Calculated properties

Calculations on Pd6SbTe2 [I4mm] with r2SCAN meta-GGA yield an a of 4.125 angstrom, a cell length c of 20.30 angstrom, a ρ_calc of 9.768 g cm⁻³ and a ⟨dNN⟩ of 2.700 angstrom.
Calculations on CdZnSi2As4 [I-4] with HSE06 hybrid DFT yield a lowest zone-centre optic mode frequency (negative when imaginary) of 64.77 cm-1.
Experiment gives unstrained C4H4N8O2 (P21/c) a volume of 10.03 Å³/atom (153 K, diffraction). With MACE-MPA-0+D3(BJ) (machine-learned potential), we obtain for C4H4N8O2 [P2_1/c] ([001] axis strained uniaxially by -2.4%) a V/N of 10.9 Å³/atom.
With WC, we obtain for TaCo4Au [F-43m] a near-Fermi-level density of states (DOS, window half-width ≈ 0.2 eV) of 1.456 states/eV per atom, an electron spin polarization in an energy window around EF of -59.30 % and a largest atomic spin magnetic moment of 0.781 μ_B.
Calculations on C2H6Hg2O6S2 [C2/c] (at 1.5 GPa) with rVV10 yield a lowest zone-centre optic mode frequency (negative when imaginary) of 28.28 cm-1.
Calculations on Al4Ni3Ru2W [P4mm] with HSE12 yield a near-Fermi-level density of states (DOS, window half-width ≈ 0.2 eV) of 0.309 states/eV per atom.
With r2SCAN meta-GGA, we obtain for Co3Mn [R-3m] an enthalpy of formation of 0.04 eV atom⁻¹.
With SevenNet-0 (machine-learned potential), we obtain for GeSi10C5 [P3m1] (external pressure of 8 GPa) a V/N of 12.3 Å³/atom.
With vdW-DF2, we obtain for Sc4IrCoNi2 [R-3m] a near-Fermi-level density of states (DOS, window half-width ≈ 0.2 eV) of 0.607 states/eV per atom.
Calculations on Ga2CoMgSr [P4/mmm] (opposite spins on successive (001) layers) with GGA-PBEsol (remark: doubtful: the average over energy may be far from the value at the Fermi level itself, and can even change the other way) yield a near-Fermi-level density of states (DOS, window half-width ≈ 0.4 eV) of 0.585 states/eV per atom.
With HSEsol, we obtain for MoV2Ge2 [P4/mbm] (ε_biax = -1% in the (110) plane) a V/N of 13.6 Å³/atom.
Calculations on Ga2InY2As5 [I4mm] with GGA-PBEsol yield a near-Fermi-level density of states (DOS, window half-width ≈ 0.2 eV) of 0.329 states/eV per atom.
With MS0, we obtain for Al2YLa [Fm-3m] a V/N of 25.0 Å³/atom.
With mBEEF, we obtain for pyrite-type iridium(IV) oxide (ε_biax = -1.5% in the (001) plane) a near-Fermi-level density of states (DOS, window half-width ≈ 0.4 eV) of 0.618 states/eV per atom.
With DFT-LDA, we obtain for V2WTaC4 [C2/m] (remark: doubtful: it includes the strain energy of another functional's geometry) an enthalpy of formation of -0.36 eV atom⁻¹.
With GGA-PBEsol, we obtain for CrMo4 [I4/m] a near-Fermi-level density of states (DOS, window half-width ≈ 0.2 eV) of 0.677 states/eV per atom.
Calculations on SnPb2CaTe3S [Pm] with GGA-PBEsol yield a V/N of 30.7 Å³/atom.
With r2SCAN meta-GGA, we obtain for BiSn2AsSe2S3 [Cm] (remark: doubtful: the gap is so narrow that the bands may be inverted) an average electron effective mass of 0.18 m0.
Calculations on Cd3Zn5S4Se4 [P3m1] with Stillinger-Weber (force field) yield a V/N of 23.0 Å³/atom.
With PBE0, we obtain for HgCd2MgS4 [P3m1] (in the MgCd2HgSe4 lattice) a calculated Eg of 2.13 eV.
Calculations on Cs2KVBr6 [Fm-3m] (spins alternating (001) planes) with r2SCAN meta-GGA yield a V/N of 36.2 Å³/atom.
Calculations on AlInPSb [P3m1] with GGA-PBEsol (remark: without LO-TO splitting) yield a highest phonon wavenumber at q = 0 (without LO–TO splitting) of 404 cm-1.
With r²SCAN+rVV10, we obtain for Ge2SSe3 [Pm] an enthalpy of formation of -0.21 eV atom⁻¹.
With PBEsol+D3(BJ), we obtain for CdNaI3 [R-3] (+2% biaxial strain parallel to (0001), zero out-of-plane strain) an average electron effective mass of 0.27 m0.